{"compound": "PdPtS2Te2", "space_group": "No. 6", "system": "point defect Br_{S} (next to 2 Pd and 1 Pt), sublattice concentration 1/8", "method": "optB88-vdW", "remark": "doubtful: it includes the strain energy of another functional's geometry", "substitution energy [eV]": 0.0}
{"compound": "Ba2O6TaTi", "space_group": "No. 123", "system": "neutral point defect Ta_{i}, 30-atom host supercell, chemical potentials taken from the elemental phases", "method": "SevenNet-0 (machine-learned potential)", "formation energy [eV]": 8.8}
{"compound": "BrCl4Na4Tl", "space_group": "No. 166", "method": "PBEsol", "lattice constant a [Å]": 4.071, "lattice constant c [Å]": 51.20, "density [g/cm³]": 3.512, "mean distance to the nearest neighbour [Å]": 2.866, "shortest distance between two atoms [Å]": 2.817}
{"compound": "Al2As3B3GaN3", "space_group": "No. 189", "method": "optB88-vdW", "hole mass (harmonic mean over directions) [m_e]": 0.227}
{"compound": "clausthalite (lead selenide)", "system": "neutral point defect H_{i}, supercell of 32 atoms, under selenium-rich conditions", "method": "SevenNet-l3i5 (machine-learned potential)", "formation energy [eV]": 1.0}
{"compound": "Hf2N2O", "space_group": "C2/c", "system": "(001) surface, 7.2 Å film", "method": "r2SCAN", "mean distance to the nearest neighbour [Å]": 2.045, "distance between the film's outermost nuclei [Å]": 4.760, "shortest distance between two atoms [Å]": 1.966}
{"compound": "MoCr2Ge6", "space_group": "C222", "system": "(001) surface, 13.4 Å film", "method": "r2SCAN", "remark": "doubtful", "work function [eV]": 4.5}
{"compound": "c-boron phosphide", "system": "(110) slab, slab thickness = 6.4 Å", "method": "PBE", "ionization potential [eV]": 5.8}
{"compound": "ordered Si1.5Ge0.5CO2", "space_group": "No. 5", "method": "PBE+D3(BJ)", "volume [Å³ per atom]": 11}
{"compound": "O4SnZr", "system": "nanosheet", "method": "HSE06", "ionization potential [eV]": 9.2}
{"compound": "AlCTaTi", "space_group": "No. 164", "method": "r2SCAN", "density of states within about 0.2 eV of the Fermi level [states/eV per atom]": 0.261}
{"compound": "SnSi", "space_group": "F-43m", "system": "Ge substituting for Sn, 1 in 16", "method": "LDA", "remark": "doubtful: it includes the strain energy of another functional's geometry", "substitution energy [eV]": -0.1}
{"compound": "Ge3PbSTe3", "space_group": "No. 6", "method": "PBE", "remark": "doubtful: it includes the strain energy of another functional's geometry", "formation energy [eV per atom]": -0.1}
{"compound": "GeSi4Sn", "space_group": "No. 156", "system": "(11-20) slab, H-passivated thin film, t = 4.0 Å", "method": "PET-OMat-S (machine-learned potential)", "surface energy relative to the bulk and H2 molecules [J/m²]": 0.092}
{"compound": "C2SiW", "space_group": "No. 186", "system": "point defect Cr_{W}, sublattice concentration 1/8", "method": "PBE", "density of states within about 0.4 eV of the Fermi level [states/eV per atom]": 0.425, "spin polarisation near the Fermi level [%]": 4.92, "net spin moment of the cell [μB]": 1.571, "largest spin moment on one atom [μB]": 1.266}
{"compound": "Al2InO6Sc", "space_group": "No. 14", "method": "r2SCAN", "volume [Å³ per atom]": 11}
{"compound": "Al4CuIr", "space_group": "No. 97", "system": "neutral point defect V_{Cu}, 24 atoms per supercell", "method": "PBE+SOC", "density of states within about 0.4 eV of the Fermi level [states/eV per atom]": 0.437}
{"compound": "Al2As3B2Sb", "space_group": "No. 8", "system": "(010) slab, slab thickness = 3.7 Å", "method": "PBEsol", "surface energy [J/m²]": 0.6}
{"compound": "MoCSi", "space_group": "I4mm", "system": "Al substituting for C, 1 in 9", "method": "MACE-MPA-0 (machine-learned potential)", "substitution energy [eV]": -1.3}
{"compound": "zinc tin nitride", "space_group": "No. 187", "system": "neutral point defect V_{N} (next to 3 Sn and 2 Zn), 32 atoms per supercell", "method": "PBE", "mean outward shift of the defect site's first shell of neighbours [Å]": -0.031, "largest shift of a host atom [Å]": 0.097}
{"compound": "zinc-blende InSb", "space_group": "F-43m", "lab value": "band gap = 0.24 eV (zinc blende)", "method": "rSCAN", "remark": "doubtful: so small a gap may close between the k-points", "computed band gap [eV]": 0.1}
{"compound": "InSbSe2Te", "space_group": "No. 160", "system": "neutral point defect Se_{Sb}, 35 atoms per supercell", "method": "PBE+D3(BJ)", "mean outward shift of the defect site's first shell of neighbours [Å]": 0.031, "largest shift of a host atom [Å]": 0.330}
{"compound": "C49-titanium disilicide", "system": "(100) slab, slab thickness = 5.3 Å", "lab value": "TiSi2 (Fddd): work function = 3.95 eV", "method": "LDA", "work function [eV]": 4.6}
{"compound": "As6GaIn5", "space_group": "No. 8", "method": "r2SCANh", "computed band gap [eV]": 0.5}
{"compound": "SnSi3H", "system": "sheet, with Cl for the outermost H", "method": "HSE03", "ionization potential [eV]": 6.2}
{"compound": "HfC", "space_group": "I4/mmm", "system": "under +1% of biaxial strain in the (001) plane", "method": "PBEsol", "density of states within about 0.4 eV of the Fermi level [states/eV per atom]": 0.141}
{"compound": "TiBr4", "space_group": "C2/c", "system": "S substituting for Br (1-fold site), 12.5% S", "method": "r2SCAN", "computed widest gap near the Fermi level [eV]": 0.472, "computed gap between filled and empty levels [eV]": 0.456}
{"compound": "GeSSe", "space_group": "No. 24", "method": "r2SCAN+D3(BJ)", "mean electron effective mass [electron masses]": 0.52}
{"compound": "Ti2SiGe", "system": "(100) film, about 7 Å thick (on the ordered crystal's own axes)", "method": "PBEsol", "lattice constant a [Å]": 5.025, "lattice constant b [Å]": 6.542, "mean distance to the nearest neighbour [Å]": 2.477, "height between the outermost atoms [Å]": 5.814}
{"compound": "ordered Hf0.5Zr0.5O2", "space_group": "No. 7", "method": "optB88-vdW", "computed widest gap near the Fermi level [eV]": 3.700, "computed gap between filled and empty levels [eV]": 3.700}
{"compound": "AgGeSc", "system": "film with its surfaces parallel to the (10-10) planes, thickness t ≈ 8 Å (ordered-cell indices)", "method": "r2SCAN+rVV10", "work function [eV]": 3.8}
{"compound": "HfTiO4", "space_group": "I41/a", "method": "PBEsol+U", "remark": "doubtful: the cell and its end members may not have kept one structure", "energy of mixing from HfO2 and TiO2 in the P42/nmc structure [meV/atom]": -59.39}